Zn5Sc6Si (Cmmm) was studied in DFT-LDA, where its DOS within ~0.4 eV of EF equals 0.748 states/eV per atom. Within LAK, a B substitutional on C (site 1 of 2) in LaNaC2O6 (Pmc21) (1 in 8) is found to have a maximum spin magnetic moment on a single atom of 0.091 μ_B. Neutral interstitial H in Ga5CuO8 (F-43m) (28-atom cell, from the pure elements) was studied in r²SCAN, where its E_form equals 1.4 eV. An As substitutional on Se (4-fold site) in TiCr4Se8 (P-3m1) (1 in 16) was studied in HSE, where its DOS within ~0.4 eV of EF equals 0.118 states/eV per atom, its electron spin polarization in an energy window around EF equals 62.58 %, its net spin magnetisation per cell equals 23.02 μ_B and its maximum spin magnetic moment on a single atom equals 3.210 μ_B. P substituting for S (site 1 of 2) in HgZn5S4Te2 (R3) (1 in 8) was studied in r²SCAN, where its cell length a equals 6.971 Å, its unit-cell edge length c equals 20.08 Å, its avg. dopant–NN distance (4 neighbors) equals 2.347 Å and its volume change per atom equals 0.097 %. A (010)-oriented surface of Sn6Mg5Ca (C2/m) (14.3 Å film) was studied in r²SCAN, where its surface formation energy equals 0.5 J/m2. Mg4GaSn (P4/mmm) was studied in SevenNet-l3i5 (machine-learned potential), where its volume equals 25 A^3/atom. Within PBE0, a Bi substitutional on S (site 1 of 3) in wurtz-stannite CdAg2SiS4 (1 in 16) is found to have a calculated largest energy gap near the Fermi level of 1.495 eV, a calculated gap between the highest occupied and lowest unoccupied levels of 1.495 eV, a net spin magnetisation per cell of 1 μ_B and a maximum spin magnetic moment on a single atom of 0.270 μ_B. Experimentally, undoped CdAg2SiS4 (Pmn21) has a band gap of 2.56 eV (powder, diffuse reflectance). A Si substitutional on Al in AlCsF4 (P-62m) (1 in 6) was studied in r2SCAN+D3(BJ), where its calculated largest energy gap near the Fermi level equals 7.478 eV and its calculated gap between the highest occupied and lowest unoccupied levels equals 0.000 eV. A (11-20)-oriented surface of Sc2GeTe (R3m) (7.9 Å film) was studied in MS-B86bl, where its DOS within ~0.2 eV of EF equals 0.293 states/eV per atom. Within GGA-PBEsol, Bi2InO4F (C2/m) is found to have a volume of 14 A^3/atom. Within MS-B86bl, a Cr substitutional on Mn in CsCl-type PdMn (1 in 16) is found to have a DOS within ~0.4 eV of EF of 0.513 states/eV per atom, an electron spin polarization in an energy window around EF of -5.47 %, a net spin magnetisation per cell of 0.269 μ_B and a maximum spin magnetic moment on a single atom of 4.139 μ_B. Within GGA-PBEsol, a (0001)-oriented surface of HfGe2 (P6222) (21.0 Å film) is found to have a DOS within ~0.2 eV of EF of 0.443 states/eV per atom. Sn4BiTe5 (I4/m) was studied in DFT-LDA, where its DOS within ~0.2 eV of EF equals 0.446 states/eV per atom. Bi2YLa (R-3m) was studied in DFT-LDA (remark: doubtful: it includes the strain energy of another functional's geometry), where its formation enthalpy equals -1.0 eV atom⁻¹. Al substituting for Sn (site 2 of 2) in ScRu4Sn3 (I4/mmm) (1 in 12) was studied in r²SCAN, where its cell length a equals 4.495 Å, its unit-cell edge length c equals 12.72 Å, its avg. dopant–NN distance (8 neighbors) equals 2.690 Å and its volume change per atom equals -1.090 %. Within r²SCAN, the (100) surface of RhCoP (P4/nmm) (3.5 Å film) is found to have a net magnetization of 0.4 μB/atom. Within HSE03, a Ga substitutional on In in orthorhombic perovskite InYO3 (1 in 8) is found to have a calculated largest energy gap near the Fermi level of 4.135 eV and a calculated gap between the highest occupied and lowest unoccupied levels of 4.135 eV. Measurements on undoped InYO3 (P63cm) find a band gap of 3.8 eV (powder, diffuse reflectance edge). Within r²SCAN, a (100)-oriented surface of Mo5NbTa2 (I4/mmm) (9.0 Å film) is found to have a DOS within ~0.2 eV of EF of 0.749 states/eV per atom. Within r2SCAN+D3(BJ), a Bi substitutional on Se (site 1 of 6) in Cd2MgSe3 (P1) (1 in 12) (remark: doubtful: the moment doesn't fit the electron count, so bands are partly filled on this k-mesh) is found to have a net spin magnetisation per cell of 0.778 μ_B and a maximum spin magnetic moment on a single atom of 0.258 μ_B. Within r²SCAN, a neutral In vacancy in Ti3In (Pm-3n) (32-atom cell) is found to have a DOS within ~0.4 eV of EF of 1.377 states/eV per atom. The (0001) surface of PtNi2Ge4 (R-3m) (16.9 Å film) was studied in GGA-PBEsol, where its calculated band gap Eg equals 0.0 eV. A neutral vacancy on the Na sublattice in NaRb2P (P63/mmc) (32-atom cell) was studied in DFT-LDA, where its calculated gap between the highest occupied and lowest unoccupied levels equals 0.000 eV. A neutral vacancy on the Te sublattice in ordered Cs1.5Rb0.5Te (P-4m2) (24-atom cell, from the pure elements) was studied in GGA-PBEsol, where its E_form equals 3.5 eV.